Compound & Symmetry & Case & Functional & Remark & Calculated min. direct gap [eV] & measured \\
\hline
alpha-quartz GeO$_{2}$(0001) surface & - & d$_{slab}$ = 7.6 Å & HSE06@PBE & - & 4.607 & bulk GeO2 (hexagonal, quartz type, P3121): band gap = 6.6 eV \\
W2Se3S & Cm & sheet, 2 layers & LDA & - & 1.437 & - \\
InBNP(11$\bar{2}$0) surface & R3m, #160 & d$_{slab}$ = 10.2 Å & HSE06 & - & 0.973 & - \\
InGaNAs(11$\bar{2}$0) surface & P3m1, #156 & d$_{slab}$ = 3.7 Å & PBE & - & 1.307 & - \\
HfTiO$_{4}$(001) surface & C2/m, #12 & d$_{slab}$ = 19.4 Å & PBEsol & - & 3.237 & - \\
Cd$_{3}$SeS$_{2}$(100) surface & Imm2, #44 & d$_{slab}$ = 10.4 Å & HSE06@PBE & - & 2.289 & - \\
InGaBP$_{3}$(11$\bar{2}$0) surface & P3m1, #156 & d$_{slab}$ = 5.6 Å & HSEsol & - & 0.749 & - \\
TiO$_{2}$ & Pnma, #62 & - & HSE06 & - & 4.984 & TiO2 (anatase, I41/amd): smallest direct gap = 3.5 eV \\
beta-H$_{2}$CdO$_{2}$ & - & 2D form, 3-layer-thick film & HSE06@PBE & - & 3.508 & - \\
WSTe & R3m & sheet, 2 layers & SCAN & doubtful: the gap is so narrow that the bands may be crossed or inverted & 0.372 & - \\
zinc blende MgTe(110) surface & - & d$_{slab}$ = 16.1 Å & PBE & - & 2.454 & bulk MgTe (F-43m): band gap = 3.6 eV \\
delafossite CuInO$_{2}$ & R$\bar{3}$m, #166 & - & r²SCAN+D3(BJ) & - & 1.025 & - \\
BN & P$\bar{6}$m2, #187 & - & LDA (VWN) & - & 4.269 & BN (hexagonal layered, P63/mmc): smallest direct gap = 6.36 eV (film, 300 K, photocurrent excitation spectroscopy) \\
halite (NaCl) & - & (001) facet, d$_{slab}$ = 8.4 Å & PBE0@PBE & - & 7.117 & bulk NaCl (Fm-3m): band gap = 8.6 eV (298 K) \\
YAl$_{2}$N$_{3}$(110) surface & Cmc2$_{1}$, #36 & d$_{slab}$ = 10.0 Å & HSE06@PBE & - & 3.074 & - \\
GeSi$_{2}$N$_{4}$ & P2$_{1}$/m, #11 & - & PBEsol+D3 & - & 3.786 & - \\
Cs$_{2}$O(11$\bar{2}$0) surface & R$\bar{3}$m, #166 & d$_{slab}$ = 4.3 Å & PBE+D3(BJ) & - & 0.750 & bulk Cs2O (R-3m): smallest direct gap = 2.2 eV (powder, 4.2 K, optical absorption) \\
CaCdF$_{4}$ & Pmmn, #59 & - & PBE0@PBE & - & 7.027 & - \\
chalcopyrite CuGaS$_{2}$ & I$\bar{4}$2d, #122 & - & PBEsol & - & 0.842 & band gap = 2.4 eV (chalcopyrite) \\
NaBaBi(10$\bar{1}$0) surface & P$\bar{6}$2m, #189 & d$_{slab}$ = 22.3 Å & PBE+D3(BJ) & - & 0.327 & - \\
GaP & R$\bar{3}$m, #166 & - & rSCAN & - & 1.487 & GaP (sphalerite, F-43m): smallest direct gap = 2.9 eV \\
HfMoN$_{2}$O$_{2}$(110) surface & C2/m, #12 & d$_{slab}$ = 3.7 Å & HSE06@PBE & doubtful: the cells may differ in a second way, such as a distortion that only some of them made, so their differences needn't come from the stated change & 2.967 & - \\
BP & P6$_{3}$/mmc, #194 & 2D form, 2-layer-thick film & LDA & - & 0.299 & BP (F-43m): smallest direct gap = 4.25 eV (film, photo- and electroreflectance) \\
BiSbSeTe$_{2}$ & C2/m, #12 & 2D form, 2-layer-thick film & r²SCAN+D3(BJ) & - & 0.693 & - \\